| compound | space group | system | theory | remark | result | observed |
|---|---|---|---|---|---|---|
| BaBiCdF | P4/nmm | (100)-oriented surface, 4.6 Å thick | HSE06 hybrid DFT | - | theoretical minimum direct band gap 0.808 eV | - |
| IrSb2 | P21/c | - | HSE12 | - | theoretical minimum direct band gap 1.248 eV | - |
| TlSe-type InKS2 | - | (101)-oriented surface, 12.6 Å thick | HSE06 hybrid DFT | - | theoretical minimum direct band gap 3.209 eV | - |
| MgO6Zn5 | C2/m | (100)-oriented surface, 12.8 Å thick | HISS | - | theoretical minimum direct band gap 3.578 eV | - |
| calcium nitride chloride | P63/mmc | (11-20)-oriented surface, 9.0 Å thick | HISS | - | theoretical minimum direct band gap 2.461 eV | - |
| CdInAsS | R3m | - | HISS | - | theoretical minimum direct band gap 1.196 eV; harmonic mean of the directional hole effective masses 0.174 m_e | - |
| ordered Cd0.6Zn0.4Te | Cm | (010)-oriented surface, 6.7 Å thick | DFT (PBEsol) | - | theoretical minimum direct band gap 1.607 eV | Cd0.6Zn0.4Te (alloy, F-43m): band gap = 1.84 eV (film, 4.5 K, exciton photoluminescence plus binding energy) |
| CdSn2Te3 | I4/mmm | (100)-oriented surface, 4.4 Å thick | DFT (PBEsol) | - | theoretical minimum direct band gap 0.780 eV | - |
| In2Sb4Se4Te5 | Cm | two-dimensional crystal, 2 monolayers | HSEsol | - | theoretical minimum direct band gap 0.648 eV | - |
| dicopper oxide | P43212 | (101)-oriented surface, 10.5 Å thick | r2SCAN+D3(BJ)-ATM | doubtful: the cells may differ in a second way, such as a distortion that only some of them made, so their differences needn't come from the stated change | theoretical minimum direct band gap 0.939 eV | bulk Cu2O (cuprite, Pn-3m): band gap = 2.17 eV |
| Ba2PSbSn | P21/m | - | HSEsol | - | theoretical minimum direct band gap 0.843 eV | - |
| PRbZn | P63/mmc | (11-20)-oriented surface, 8.1 Å thick | HSE06 hybrid DFT | - | theoretical minimum direct band gap 1.949 eV | - |